Experiment gives CsF (Fm-3m) a Debye temperature of 245 K. rock salt cesium fluoride (space group Fm-3m, No. 225) was studied in PET-OMat-S+D3(BJ) (machine-learned potential), where its longitudinal acoustic velocity (polycrystalline average) equals 2.869 km s⁻¹, its transverse elastic wave velocity in the polycrystal equals 1.527 km s⁻¹ and its elastic Debye temperature θ_D equals 167.9 K.

HfZrSn2O8 (space group P-4m2, No. 115) was studied in GW (G0W0@PBEsol), where its theoretical electronic band gap equals 4.93 eV.

Within GGA-PBE, cupric oxide (space group P4_2/mmc, No. 131) (+1.5% uniaxial strain along [001], other dimensions held) is found to have a DOS within ~0.2 eV of E_F of 0.574 states/eV per atom, a mean Fermi speed of 2.868 10⁵ m/s, an energy relative to the unstrained structure of 2.330 meV/atom and a longitudinal stress in uniaxial tension (+) or compression (−) of 4.765 GPa.

Within PW91, ScGaAl2N4 (space group Pm, No. 6) (+5.4% shear strain between [001] and [010]) (remark: doubtful) is found to have an orientationally averaged effective hole mass (harmonic average) of 2.529 mₑ.

TlIn2 (space group P6/mmm, No. 191) was studied in PBE+SOC, where its theoretical electronic band gap equals 0.00 eV.

yttrium platinum bismuthide (space group F-43m, No. 216) (+1.6% uniaxial strain along [001]) was studied in PW91, where its energy relative to the unstrained structure equals 1.999 meV/atom and its longitudinal stress in uniaxial tension (+) or compression (−) equals 1.586 GPa.

Hg4SSeTe2 (space group P-42m) was studied in Stillinger-Weber (force field) (remark: without LO-TO splitting), where its maximum zone-center phonon frequency (no LO-TO splitting) equals 323 cm⁻¹.

Pb2TiNbO6 (space group P4/mmm, No. 123) was studied in MACE-MPA-0 (machine-learned potential) (remark: without LO-TO splitting), where its maximum zone-center phonon frequency (no LO-TO splitting) equals 455 cm⁻¹.

Sr3HfTiO7 (space group I4mm, No. 107) (-2.4% biaxial strain in the (001) plane) was studied in GGA-PBEsol, where its theoretical lowest direct band-gap energy E_dir equals 2.152 eV.

Within GGA-PBEsol, Pb4C3Ge (space group Cm, No. 8) is found to have a DOS within ~0.2 eV of E_F of 0.342 states/eV per atom.

In experiments on NbN (Fm-3m), the volume is 10.50 Å³/atom (diffraction). Within GGA-PBEsol, cubic niobium nitride is found to have a volume of 10.5 Å³/atom.

ZrTiSi2 (space group Pmmm, No. 47) (at 12 GPa) was studied in optB88-vdW, where its volume equals 15.2 Å³/atom.

Within r²SCAN, TiTaSiGe (space group Pmn2_1, No. 31) is found to have a DOS within ~0.2 eV of E_F of 0.564 states/eV per atom.

NiAuIn2 (space group P2/m) was studied in r²SCAN (remark: doubtful: it includes the strain energy of another functional's geometry), where its ΔH_f equals -0.21 eV atom⁻¹.

lithium zinc phosphide (space group F-43m, No. 216) (+2.25% uniaxial strain along [110], other dimensions held) was studied in GGA-PBE (remark: doubtful), where its electron band mass equals 0.33 mₑ.

Within HSE06@PBE, SnGeO4 (space group Cc, No. 9) (on the lattice of SnSiO4) is found to have a theoretical lowest direct band-gap energy E_dir of 4.576 eV.